Computed values

SrNbN<sub>2</sub> (strontium niobium nitride) in P4/nmm, no. 129 by r2SCAN meta-GGA → theoretical density 5.47 g cm⁻³, formation energy with respect to competing phases 153 meV per atom, E<sub>coh</sub> 5.60 eV/atom, Fermi-level density of states 0.66 per eV per atom
intermetallic Li<sub>2</sub>InPb in P4/mmm, no. 123 by DFT (PBEsol) → mean atomic volume 20.2 Å³ per atom
ZrTiNb6 in R-3m by r2SCAN meta-GGA → theoretical density 7.84 g cm⁻³, formation energy with respect to competing phases 66 meV per atom, E<sub>coh</sub> 6.05 eV/atom, Fermi-level density of states 1.44 per eV per atom
Li<sub>2</sub>TeO<sub>4</sub> in P4<sub>1</sub>22, no. 91 by r2SCAN meta-GGA → mean atomic volume 10.8 Å³ per atom; vs observed: volume 10.82 Å³/atom (diffraction)
MoH<sub>2</sub> (molybdenum hydride) in P6<sub>3</sub>mc, no. 186 by DFT (PBE) → min. optical phonon freq. (Γ point) 172 cm-1, ω<sub>max</sub>(Γ) without LO-TO splitting 1452 cm-1, hydrogen vibration frequency with the remaining atoms frozen 1159 cm-1
InAl(BO<sub>3</sub>)<sub>2</sub> in R-3, no. 148 by HSE06 hybrid DFT → net magnetic moment μ 0.00 μB per atom
LaTaO4 in Cmc21 by r2SCAN, of the electrons alone, at long wavelengths → refractive index n 2.166, birefringence 0.066
intermetallic YCuAl in P-62m, no. 189 by PBEsol, quasi-harmonic to first order → α<sub>L</sub> (directional mean, 300 K, PBEsol) 12.5 ppm/K, linear thermal expansivity α averaged from 300 K to 1000 K using the PBEsol functional 13.1 ppm/K, PBEsol Grüneisen parameter γ at 300 K 1.56, PBEsol temperature derivative of pressure at constant volume at 300 K 3.32 MPa/K
intermetallic Ba<sub>2</sub>Pb in Pnma, no. 62 by HSE06 hybrid DFT → heat of formation -0.68 eV/atom; vs observed: formation enthalpy -201 kJ/mol
Rb2Te in Pnma by HSE06+D3 → calculated min. direct gap 2.72 eV, theoretical density 3.93 g cm⁻³, formation energy with respect to competing phases -144 meV per atom; vs observed: Rb2Te (phase not stated): density 3.62 g/cm³ (pycnometric)
ZrNbB<sub>2</sub> (zirconium niobium boride) in Amm2, no. 38 by r2SCAN meta-GGA → mean atomic volume 12.4 Å³ per atom
NaBaCoH6 in P63mc by r2SCAN meta-GGA → optical dielectric constant 3.96, min. optical phonon freq. (Γ point) 59 cm-1, wavenumber of the highest vibrational mode at the Brillouin zone center with TO–LO splitting 1840 cm-1